First-principles data

Crystal & Symmetry & System & Functional & Volume [Å³ per atom] & observed \\
\hline
MnFePdNi & P4mm & - & PET-OMat-S (machine-learned potential) & 13 & - \\
FeNi & R-3m & - & MEAM (force field) & 11 & FeNi (P4/mmm): volume = 11.49 Å³/atom (diffraction) \\
NbMo2ReS8 & Imm2 & -0.75% biaxial strain in the (010) plane & PET-MAD-S 1.6+D3(BJ) (machine-learned potential) & 18 & - \\
high-temperature clinoenstatite (MgSiO3) & C2/c & - & rigid-ion Morse (force field) & 11 & MgSiO3 (Pbca): volume = 10.39 Å³/atom (diffraction) \\
tetragonal KMgP & P4/nmm, No. 129 & - & PET-OMat-S (machine-learned potential) & 25 & - \\
monoclinic GeSi2N4 & Cc, No. 9 & uniaxial [010] strain of -0.8% & GFN1-xTB (tight binding) & 11 & - \\
rhombohedral HfTi2Nb2N5 & R-3m, No. 166 & uniaxial [11-20] strain of -1.2% & PBEsol & 10 & - \\
rhombohedral ZnSiN2 & R3m, No. 160 & - & PBE+D3(BJ) & 11 & - \\
orthorhombic ordered Hf0.5Zr0.5O2 & Cmmm, No. 65 & uniaxial [001] strain of +0.8% & PET-OMat-S (machine-learned potential) & 13 & - \\
orthorhombic ZnSiO3 & Imm2, No. 44 & -1% (010) biaxial strain & rigid-ion Morse (force field) & 9 & unstrained ZnSiO3 (C2/c): volume = 11.05 Å³/atom (diffraction) \\
rhombohedral NaHgBr2 & R-3m, No. 166 & - & r²SCAN & 29 & - \\
monoclinic Ba3HfTi2O9 & Cm, No. 8 & -0.75% (001) biaxial strain & MACE-MPA-0 (machine-learned potential) & 14 & - \\